DFT results

Q: What does rSCAN give for trigonal TiVMo2Se4Te4 in #156 (1 + 1 superlattice)?
A: The net moment is 0.1 μB/atom.

Task: estimate the PBEsol result for tetragonal FePtNiCu in #119.
Answer: energy of formation -0.1 eV/atom

Q: What does GFN1-xTB (tight binding) give for orthorhombic ordered Sn0.125Ge0.125Si0.75 in #17 (2 + 2 superlattice)?
A: The volume is 23 Å³/atom.

Q: What does optPBE-vdW give for BaCaSi4 in P6/mmm (1 + 1 superlattice)?
A: The volume is 23 Å³/atom.

Task: estimate the PET-OMat-S (machine-learned potential) result for rhombohedral CsBiTe2 in #160.
Answer: shear modulus (Hill average) 12.05 GPa, Young's modulus (Hill average) 30.93 GPa, elastic constant C11 38.36 GPa, elastic constant C12 15.20 GPa, elastic constant C13 16.61 GPa and elastic constant C33 41.12 GPa

Q: What does PBEsol give for MgZnPN3 in Cm (2 + 2 superlattice)?
A: The hole mass (harmonic mean over directions) is 1.976 m_e.

Task: estimate the LDA result for CoNi in P4/nmm (2 + 2 superlattice).
Answer: density of states within about 0.4 eV of the Fermi level 1.278 states/eV per atom, spin polarisation near the Fermi level -43.57 % and largest spin moment on one atom 1.516 μB
When CoNi (alloy, Fm-3m) is measured, the ordered moment is 1.8 μB (for Co, neutron diffuse scattering).

Task: estimate the HSE06 result for CdNiSn2N4 in I-4 (1 + 1 superlattice).
Answer: net moment 0.3 μB/atom

Task: estimate the MACE-MPA-0 (machine-learned potential) result for Eu2Zn2SiGe in P-6m2 (1 + 1 superlattice).
Answer: energy of formation -0.5 eV/atom

Q: What does PET-OMat-S (machine-learned potential) give for tetragonal ordered CaGe0.5Si0.5N2 in #82?
A: The energy of formation is -1.0 eV/atom.

Q: What does evGW0@r²SCAN give for monoclinic Ba2CPNI2 in #8?
A: The median energy of the optical transitions is 8.422 eV.

Q: What does PET-OMat-S (machine-learned potential) give for monoclinic La2PdPtGa2N2 in #11 (2 + 2 superlattice)?
A: The energy of formation is -1.0 eV/atom.

Task: estimate the PBEsol result for tetragonal MgZnC in #123 (2 + 2 superlattice).
Answer: bulk modulus 119 GPa

Task: estimate the EAM (force field) result for rhombohedral TiPt4 in #166.
Answer: shear modulus (Hill average) 48.83 GPa, Young's modulus (Hill average) 136.4 GPa, elastic constant C11 301.9 GPa, elastic constant C12 190.6 GPa, elastic constant C13 174.0 GPa and elastic constant C33 295.2 GPa

Task: estimate the r²SCAN result for hexagonal dysprosium(III) hydride in #194.
Answer: density of states within about 0.4 eV of the Fermi level 0.922 states/eV per atom, spin polarisation near the Fermi level -95.33 % and largest spin moment on one atom 4.800 μB

Task: estimate the PET-OMat-S (machine-learned potential) result for Zn4S2TeSe in I-4 (1 + 1 superlattice).
Answer: shear modulus (Hill average) 27.93 GPa, Young's modulus (Hill average) 72.03 GPa, highest zone-centre vibration of the computed cell 282.7 cm⁻¹, Poisson's ratio (Hill average) 0.289, longitudinal speed of sound in a polycrystal 4.447 km/s and transverse speed of sound in a polycrystal 2.420 km/s

Task: estimate the LDA result for monoclinic CsHTe in #11.
Answer: hole mass (harmonic mean over directions) 0.733 m_e

Task: estimate the r²SCAN result for tetragonal ordered Ba0.25Sr0.75InAs in #107.
Answer: volume 32 Å³/atom

Task: estimate the SevenNet-l3i5 (machine-learned potential) result for orthorhombic Th2CuAgAsPO2 in #25 (1 + 1 superlattice).
Answer: volume 17 Å³/atom

Task: estimate the MVS result for hexagonal Ti2GaGe in #194.
Answer: density of states within about 0.4 eV of the Fermi level 0.504 states/eV per atom

Q: What does r²SCAN give for cubic manganese monotelluride in #225 (remark: not the ground state)?
A: The density of states within about 0.4 eV of the Fermi level is 0.402 states/eV per atom, the spin polarisation near the Fermi level is -2.75 % and the largest spin moment on one atom is 4.328 μB.
As measured, MnTe (P63/mmc) has an ordered moment of 4.62 μB (single crystal, for Mn, 2 K, single-crystal neutron diffraction).

Q: What does HSE06+D3 give for orthorhombic TiBrClI2 in #65 (2 + 2 superlattice)?
A: The volume is 33 Å³/atom.

Q: What does HSE06 give for orthorhombic YSn in #63?
A: The density of states within about 0.4 eV of the Fermi level is 0.435 states/eV per atom.

Task: estimate the HSE06 result for zeta′-Au5Sn.
Answer: volume 18 Å³/atom
In the lab, it shows a volume of 17.88 Å³/atom (diffraction).